Simulation summary

| compound | symmetry | system | method | remark | E_vac − E_VBM [eV] | measured |
|---|---|---|---|---|---|---|
| alpha-gallium sesquioxide(0001) slab | R3̄c, No. 167 | 9.0 Å film | rVV10 | - | 7.07 | - |
| ZrO2 | - | (100) film, about 8 Å thick, with Se for the outermost O | SCAN | - | 6.74 | - |
| wurtzite indium monophosphide(112̄0) slab | P6₃mc, No. 186 | 8.4 Å film | PBE+D4 | - | 5.39 | InP (F-43m): ionisation energy 5.75 eV |
| wurtzite GaP | P63mc | (11-20) surface, 7.7 Å film | WC | - | 5.58 | GaP (F-43m): ionisation energy 6 eV (approximate) |
| AlBN2 | R3m | (11-20) surface, 4.3 Å film | HSE06@PBE | - | 5.71 | - |
| monoclinic AlGa₂InP₄(010) slab | Cm, No. 8 | 3.9 Å film | HSE06@PBE | - | 6.22 | - |
| cubic strontium difluoride(111) slab | - | 13.3 Å film | DFT-PBEsol | - | 7.74 | SrF2 (Fm-3m): ionisation energy 10.96 eV (printed as work function, Fermi energy plus half the gap) |
| α-anhydrous cadmium sulfate(100) slab | Pmn2₁, No. 31 | 16.3 Å film | DFT-PBEsol | - | 7.65 | - |
| cubic lithium zinc phosphide(110) slab | F4̄3m, No. 216 | 6.1 Å film | WC | - | 4.13 | - |
| rhombohedral GaIn₄As₂Sb₃(112̄0) slab | R3m, No. 160 | 4.5 Å film | DFT-PBE | - | 4.96 | - |
| rock-salt stannous selenide(001) slab | - | 15.0 Å film | DFT (r2SCAN) | - | 4.01 | SnSe (orthorhombic (GeS-type, Pnma)): ionisation energy 4.92 eV ((100) face, XPS secondary cut-off) |
| SnSi3 | R3m | (11-20) surface, 12.2 Å film, hydrogen-capped | hybrid DFT (HSE06) | - | 4.90 | - |
| trigonal tellurium(0001) slab | - | 5.9 Å film | MS2 | - | 5.70 | Te (P3121): ionisation energy 4.9 eV (sum of gap and electron affinity) |
| monoclinic ZnSnSi₂O₆(001) slab | C2/c, No. 15 | 10.2 Å film | DFT-PBEsol | - | 6.18 | - |
| h-MgO | P63/mmc | (11-20) surface, 8.7 Å film | DFT-PBEsol | - | 5.31 | MgO (Fm-3m): ionisation energy 6.7 eV (MIES) |
| Al₂SeS | - | two-dimensional structure | HSE03 | - | 6.53 | - |
| AsI3 | P-31m | sheet, 3 layers | DFT (LDA) | - | 6.24 | - |
| c-boron monophosphide(110) slab | - | 9.6 Å film | DFT-PBE | - | 5.58 | - |
| rhombohedral Ga₅P₄As(112̄0) slab | R3m, No. 160 | 7.8 Å film | DFT-PBEsol | - | 5.28 | - |
| rhombohedral InCdScO₄(112̄0) slab | R3m, No. 160 | 5.1 Å film | PBE0 | - | 6.53 | - |
| hexagonal In₂SeS | P6₃mc, No. 186 | two-dimensional structure, 1 layer | PBE+D3(BJ) | doubtful | 6.29 | - |
| CdGeBrCl₅ | - | two-dimensional structure | DFT-PBE | doubtful | 7.38 | - |
| orthorhombic Al₅PAs₃Sb(010) slab | Imm2, No. 44 | 8.2 Å film | HSEsol | - | 5.50 | - |
| InTlI₂ | - | two-dimensional structure | DFT (LDA) | doubtful | 4.91 | - |